Computed values

compound	symmetry	system	functional	remark	result	experiment
C7H7IO4	P-1	-	HSE06+D3	-	volume 12 Å³/atom	-
Ca2AlSbO6	No. 225	-	PBEsol	-	calculated smallest direct gap 2.685 eV	-
CuInGe2O6	R3	on the lattice of CuInSn2O6	PBEsol	-	calculated band gap 0.0 eV	-
Cd3Al2Se6	R3	-	evGW@r2SCAN	-	calculated smallest direct gap 2.968 eV	-
Co5CuAl4	No. 123	at 10 gigapascals	PBEsol	-	density of states within about 0.2 eV of the Fermi level 0.657 states/eV per atom; spin polarisation near the Fermi level -30.33 %; largest spin moment on one atom 0.295 μB	-
M-YTaO4	C2/c	-	PBEsol	-	formation energy -3.4 eV/atom	formation enthalpy -3.571 eV/atom (powder, 298 K, oxide melt solution calorimetry)
MgPt2Ga	No. 225	-	WC	-	calculated band gap 0.0 eV	-
WPt5	No. 123	at 4 gigapascals	OFR2	-	density of states within about 0.2 eV of the Fermi level 1.164 states/eV per atom	-
IrCoAl2	No. 123	+2% biaxial strain parallel to (001)	r2SCAN	-	magnetic moment 0.1 μB/atom	-
wurtzite MgS	-	-	TM	-	formation energy -1.5 eV/atom	MgS (Fm-3m): formation enthalpy -1.8 eV/atom (298 K)
YFeIrSi2	I-4m2	-	HSE06	-	lowest optical phonon at the zone centre (negative if imaginary) 151.9 cm⁻¹	-
W2RuNi2Si4	No. 156	-	r2SCAN	-	lattice constant a 3.919 Å; lattice constant c 9.949 Å; density 8.765 g/cm³; mean distance to the nearest neighbour 2.389 Å	-
Ca4ZnO5	I4	-	HSE06	-	calculated smallest direct gap 4.853 eV	-
ordered W0.75Mo0.25S2	No. 44	-	HSEsol	-	calculated smallest direct gap 2.071 eV	W0.75Mo0.25S2 (alloy, P63/mmc): optical gap 1.9 eV (1 layer, reflectance contrast at room temperature)
Ga5N3P2	No. 160	under biaxial strain of +3% in the (0001) plane, other dimensions fixed	SevenNet-l3i5 (machine-learned potential)	-	energy relative to the unstrained cell 16.47 meV/atom; mean in-plane stress, positive in tension 5.593 GPa	-
VTaCSe2	P3m1	-	PET-OMat-S (machine-learned potential)	doubtful: it includes the strain energy of another functional's geometry	formation energy -0.7 eV/atom	-
Ca3Al2P4	No. 15	-	rMS-RPBEl	-	volume 23 Å³/atom	-
Ag2ZnGa2S5	No. 8	-	PET-MAD-S 1.6 (machine-learned potential)	without LO-TO splitting	highest zone-center phonon 374 cm-1	-
ordered AlAs0.8Sb0.2	No. 44	+3.6% biaxial strain parallel to (001)	MS2	-	calculated smallest direct gap 1.341 eV	-
Sc2TaNbO8	No. 30	+1.2% biaxial strain parallel to (001)	r2SCAN	doubtful	electron effective mass 1.63 m_e	-
LaCoC2	No. 76	-	PBEsol+DMFT	-	largest lasting moment of a d shell in the paramagnet 0.109 μB; largest instantaneous moment of a d shell 1.428 μB; mass enhancement of the quasiparticles 1.242	-
Ta3Nb2Pt	Cmmm	-	SevenNet-l3i5 (machine-learned potential)	-	formation energy -0.2 eV/atom	-
D019 WIr3	-	-	PBEsol+SOC	-	calculated band gap 0.0 eV	-
Cu3Ni2AgIn2	No. 160	-	PBEsol	-	formation energy 0.1 eV/atom	-
ordered GaSe0.5S0.5	No. 160	+2% biaxial strain parallel to (0001)	r2SCAN+D3(BJ)	without LO-TO splitting	highest zone-center phonon 328 cm-1	unstrained GaSe0.5S0.5 (alloy, layered hexagonal, P63/mmc): highest zone-centre phonon 340 cm⁻¹ (Raman spectroscopy)
Cs2InCl5	P4/mmm	-	r2SCAN+SOC	-	electron effective mass 0.66 m_e	-
AlBiTe	No. 36	-	vdW-DF2	-	calculated band gap 0.0 eV	-
TaRh	Pmma	-	r2SCAN+SOC	-	density of states within about 0.4 eV of the Fermi level 0.781 states/eV per atom	-
Au2PbGa2	No. 194	-	HSE06	-	calculated band gap 0.0 eV	-
LaLuO3	No. 167	-	HSE06	-	calculated smallest direct gap 5.668 eV	LaLuO3 (perovskite, Pnma): optical gap 5.6 eV
A15 Mo3Si	No. 223	-1.5% biaxial strain parallel to (001)	PBEsol	-	reflectance at 589 nm 55.77 %; refractive index at 589 nm 4.103; extinction coefficient at 589 nm 3.327; refractive index at 193 nm 1.824; extinction coefficient at 193 nm 2.662	-
BaPbAl4O8	No. 6	-	r2SCAN	-	formation energy -3.1 eV/atom	-